{"formula": "Ni16Be8Si8H", "sg": "I4mm", "case": "no spin", "xc": "r²SCAN", "formation enthalpy [eV per atom]": -0.46}
{"formula": "Ir3Si", "sg": "Cmcm", "case": "(131) surface", "xc": "r²SCAN", "H2O adsorption energy ΔE_ads in the molecular state from r2SCAN [eV]": -0.63}
{"formula": "AgTe", "sg": "Pmmn", "case": "(001) surface", "xc": "r2SCAN+D4", "E_vac − EF [eV]": 5.06}
{"formula": "Cs2Ir2P2Cl(001) slab", "sg": "I4/mmm", "xc": "r2SCAN+rVV10", "E_surf [J/m2]": 0.46}
{"formula": "Ta2Mo16H3Te24", "sg": "P-1", "xc": "r²SCAN", "cell volume per atom [Å3/atom]": 24.9}
{"formula": "EuMg3(BF4)8", "sg": "C2/m", "xc": "r2SCAN+rVV10", "B0 [GPa]": 19}
{"formula": "Sr5LaAlHf3Ge2O18(010) slab", "sg": "Cm", "case": "against: GaN", "xc": "HSE06, as a correction to r2SCAN", "remark": "a learned potential puts a cut that couldn't be used 0.20 J/m² lower", "ionization potential from the HSE06 hybrid functional [eV]": 7.43, "electron affinity χ calculated with HSE06 [eV]": 1.03}
{"formula": "ScTi2GeN2", "sg": "P6_3/mmc", "xc": "r²SCAN", "formation enthalpy [eV per atom]": -1.57}
{"formula": "LaLu(BO3)2", "sg": "R-3", "xc": "an estimate of Ce³⁺'s light (r2SCAN+U ΔSCF and a learned potential's force constants)", "predicted Stokes shift ΔS of the Ce³⁺ activator [eV]": 0.19, "estimated FWHM of each of the two Ce³⁺ emission bands at 300 K [meV]": 180}
{"formula": "Mo6CTe8", "sg": "R-3", "xc": "r²SCAN", "cell volume per atom [Å3/atom]": 25.4}
{"formula": "boron oxide (B2O3)", "sg": "Pbcn", "xc": "r²SCAN", "mass density [g cm⁻³]": 3.09, "energy above the lowest-energy combination of other phases [meV/atom]": 23, "cohesive energy Ec [eV per atom]": 6.70, "experiment": "B2O3 (amorphous): density = 1.8 g/cm³ (ambient conditions); B2O3 (phase not stated): cohesive energy = 754.43 kcal/mol, or 6.5431 eV per atom (single crystal, atomization enthalpy at 298.15 K)"}
{"formula": "LiMn2Si2Te6", "sg": "R-3", "xc": "r²SCAN", "B0 [GPa]": 25}
{"formula": "inverse Heusler Mn2CoSi", "xc": "r²SCAN", "magnetic moment [Bohr magnetons per atom]": 0.75}
{"formula": "CoRu", "sg": "Pmma", "xc": "RPBE", "remark": "on (100)", "EDL capacitance calculated with the RPBE functional [μF/cm²]": 17.4, "PZC (RPBE) [V]": 0.05}
{"formula": "Ta3Au2C2H2", "sg": "R-3m", "xc": "r²SCAN", "cell volume per atom [Å3/atom]": 11.5}
{"formula": "TaNiPt", "sg": "Pmmn", "xc": "r²SCAN", "B0 [GPa]": 235}
{"formula": "La3AlN", "sg": "P6_3/mmc", "xc": "r²SCAN", "mass density [g cm⁻³]": 5.71, "energy above the lowest-energy combination of other phases [meV/atom]": 32, "cohesive energy Ec [eV per atom]": 4.89, "DOS(EF) [per eV per atom]": 0.57}
{"formula": "EuSbO4", "sg": "P2_1/c", "xc": "HSE06", "calculated energy gap [eV]": 3.54}
{"formula": "Tl3In(SO4)4F4", "sg": "P-1", "case": "(110) surface, atoms: as cut", "xc": "r2SCAN+rVV10", "ionisation energy I at the semilocal level [eV]": 10.22, "semi-local DFT electron affinity (EA) [eV]": 7.49}
{"formula": "FeRh2Zn", "sg": "I4/mmm", "xc": "r²SCAN", "B0 [GPa]": 208}
{"formula": "Zn2AlSiPSe4", "sg": "C222", "xc": "HSE06", "calculated energy gap [eV]": 2.69}
{"formula": "Li2TlBiMgSe4", "sg": "R3m", "xc": "r²SCAN", "modulus of rigidity (G) [GPa]": 11, "Young's modulus E [GPa]": 29}
{"formula": "KSr9Cu9P9", "sg": "R3m", "xc": "r2SCAN+rVV10", "mass density [g cm⁻³]": 4.54, "energy above the lowest-energy combination of other phases [meV/atom]": 34, "cohesive energy Ec [eV per atom]": 4.02, "DOS(EF) [per eV per atom]": 0.10}
{"formula": "Ba12Mg2ZrAs8Te4(100) slab", "sg": "P2", "xc": "the study of adsorption in HSE06 (starting from r2SCAN+rVV10's structures)", "E_ads(S) from HSE06 [eV]": -1.19}
{"formula": "germanium selenide (GeSe)", "sg": "Pca2_1", "xc": "HSE06", "calculated Eg (direct) [eV]": 1.14, "experiment": "GeSe (Pnma): smallest direct gap = 1.15 eV (single crystal, room-temperature absorption)"}
{"formula": "thallium magnesium fluoride fluoroperovskite", "xc": "r2SCAN+U, scaled to measurement", "Eem(Mn²⁺) from r²SCAN+U [eV]": 2.17}
{"formula": "zirconia (ZrO2)", "sg": "P2_1/m", "xc": "r²SCAN", "cell volume per atom [Å3/atom]": 11.8, "experiment": "ZrO2 (P21/c): volume = 11.74 Å³/atom (diffraction)"}
{"formula": "Cr2WO6", "sg": "Pbcn", "xc": "r2SCAN+U", "magnetic moment [Bohr magnetons per atom]": 0.00}
{"formula": "Ga4As2O9", "sg": "Pbam", "xc": "r²SCAN", "B0 [GPa]": 107}
{"formula": "LiTa2O4N", "sg": "Cmcm", "xc": "r²SCAN", "formation enthalpy [eV per atom]": -2.59}
{"formula": "BaSnO2", "sg": "P2_1/c", "case": "In substituting for Sn (In_Sn)", "xc": "the study of a defect (r2SCAN, against HSE06's band edges, with one trapped carrier's self-interaction removed)", "defect formation energy at mid-gap under the most favorable growth conditions [eV]": 0.58}
{"formula": "NiPtO3", "sg": "P2_1/c", "xc": "r2SCAN+U", "modulus of rigidity (G) [GPa]": 88, "Young's modulus E [GPa]": 232}